CsRb<sub>4</sub>F<sub>5</sub>(010) surface in C2/m, 4.0 Å thick film by HSE → computed minimum direct band gap 6.162 eV
Pt<sub>2</sub>PdNi<sub>6</sub>(100) surface in P4<sub>2</sub>/mnm, 7.7 Å thick film by optPBE-vdW → electronic DOS in a window of about ±0.2 eV centered on the Fermi energy 1.580 states/eV per atom, spin polarisation of the electronic states near the Fermi level -67.87 %, highest spin magnetic moment among all atomic sites 0.819 μB
Nb2Si3C5 in P3m1, B substituting for C (site 3 of 5), 1 in 20 by HSE → electronic DOS in a window of about ±0.4 eV centered on the Fermi energy 0.253 states/eV per atom
ScZr<sub>2</sub>Zn<sub>3</sub> in P4/mmm by HSE (remark: doubtful: it includes the strain energy of another functional's geometry) → formation energy from the elements -0.32 eV/atom
AlGa7B16 in P6/mmm by r²SCAN → average volume per atom 9.3 A^3/atom
TaPt2S2Se4 in Cm by HSE06+D3(BJ) (remark: doubtful: it includes the strain energy of another functional's geometry) → formation energy from the elements -0.59 eV/atom
Al<sub>2</sub>AsSb in R-3m, Te<sub>Sb</sub> defect, 1 out of 13 by r²SCAN → unit-cell parameter a 3.809 Å, length of lattice vector c 19.83 Å, average bond length at the dopant site (6 nearest neighbors) 2.887 Å, change in average atomic volume 0.255 %
HfGeS in P4/nmm by GGA-PBEsol → formation energy from the elements -1.17 eV/atom
Y<sub>8</sub>CP<sub>3</sub>S<sub>4</sub> in R-3m, neutral v<sub>Y</sub> defect (next to 3 P and 3 S), 32-site supercell by OFR2 → electronic DOS in a window of about ±0.4 eV centered on the Fermi energy 0.195 states/eV per atom
SrCuMnSe<sub>3</sub>(010) surface in P2<sub>1</sub>/m, 7.8 Å thick film by GGA-PBEsol → mean NN distance 2.465 Å, film thickness measured between the outermost atomic centers 6.551 Å, shortest nearest-neighbor distance 2.328 Å
Ti2MoNi in P4/mmm by EAM (force field) → incompressibility 139 GPa
Ba<sub>4</sub>Au<sub>3</sub>Al in Pmm2, neutral v<sub>Ba</sub> defect (site 4 of 4), 32 atoms per supercell, pure elements as reference by HSE (remark: doubtful: it includes the strain energy of another functional's geometry) → energy of formation 1.54 eV
iron diantimonide in Pnnm by GGA-PBEsol → electronic DOS in a window of about ±0.2 eV centered on the Fermi energy 0.502 states/eV per atom
BaSrPt(11-20) surface in P3m1, 8.8 Å thick film by SevenNet-0 (machine-learned potential) → surface energy per unit area 0.34 J/m^2
Bi<sub>4</sub>STe<sub>5</sub> in P1, As<sub>Te</sub> defect (site 5 of 5), 1 out of 15 by r²SCAN+D3(BJ) → unit-cell parameter a 4.291 Å, b 7.461 Å, length of lattice vector c 10.55 Å, average bond length at the dopant site (3 nearest neighbors) 2.844 Å, change in average atomic volume -2.766 %
Al<sub>6</sub>PAs<sub>5</sub> in Cm, Zn<sub>Al</sub> defect (site 3 of 4), 1 out of 18 by MACE-MPA-0 (machine-learned potential) → substitution energy 0.86 eV
Nb<sub>5</sub>W<sub>4</sub>Mo(101) surface in P4/mmm, 12.6 Å thick film by r²SCAN+SOC → WF 3.86 eV
Ti3Co2Cu3 in P-62m, Au substituting for Cu, 1 in 9 by TASK → electronic DOS in a window of about ±0.4 eV centered on the Fermi energy 0.561 states/eV per atom
K<sub>2</sub>SrSnBr<sub>6</sub> in R3 by SevenNet-l3i5 (machine-learned potential) → formation energy from the elements -1.68 eV/atom
stannite-type CuZn<sub>2</sub>InS<sub>4</sub>(100) surface, 8.1 Å thick film by HISS → VBM depth below vacuum 6.07 eV
LaY<sub>3</sub>S<sub>6</sub>(010) surface in P2<sub>1</sub>/m, 4.0 Å thick film by GGA-PBEsol → VBM depth below vacuum 6.14 eV
rock-salt BaO in Fm-3m, As substituting for O, 1 in 16 by r²SCAN+D3(BJ) → computed maximum gap around the Fermi energy 1.436 eV, computed E<sub>LUMO</sub> − E<sub>HOMO</sub> 0.000 eV [experiment: undoped BaO (Fm-3m): band gap = 3.95 eV]
BeZn3Se4 in I-42m, (100) surface, 8.3 Å film by WC → VBM depth below vacuum 5.81 eV
silver(I) chloride(100) surface in P4<sub>2</sub>/mnm, 14.1 Å thick film by LDA → conduction band minimum below the vacuum level 5.36 eV [experiment: AgCl (Fm-3m): electron affinity = 3 eV]
Sc<sub>2</sub>RuNi in P4/mmm by LDA (remark: doubtful) → mean Fermi speed 3.731 10⁵ m/s
YMn4Si2(110) surface in Cmmm, no. 65, t_film = 14.7 Å by HISS → computed band gap 0.00 eV
SnGe4 in I41/a, (110) surface, 9.8 Å film, hydrogen-capped by HSE → conduction band minimum below the vacuum level 3.23 eV
MgCd<sub>3</sub>Zn<sub>2</sub>O<sub>6</sub> in Pm by OFR2 → computed maximum gap around the Fermi energy 0.226 eV, computed E<sub>LUMO</sub> − E<sub>HOMO</sub> 0.226 eV
Ga<sub>5</sub>Al<sub>3</sub>Sb<sub>8</sub> in Cmm2, Se<sub>Sb</sub> defect (next to 3 Al and 1 Ga), 1 out of 16 by SCAN+rVV10 (remark: doubtful: it includes the strain energy of another functional's geometry) → substitution energy -0.18 eV
V<sub>4</sub>MoWNi<sub>2</sub> in Cmmm by GGA-PBEsol → average volume per atom 13.0 A^3/atom
TaMoCN in P-3m1, neutral Ta-on-Mo antisite, 32-atom cell, from the pure elements by GGA-PBEsol → energy of formation -0.75 eV
monocalcium aluminate in P2<sub>1</sub>/m, P<sub>O</sub> defect (site 2 of 4), P doping level: 12.5% by LDA (remark: doubtful) → total magnetic moment per cell 0.092 μB, highest spin magnetic moment among all atomic sites 0.068 μB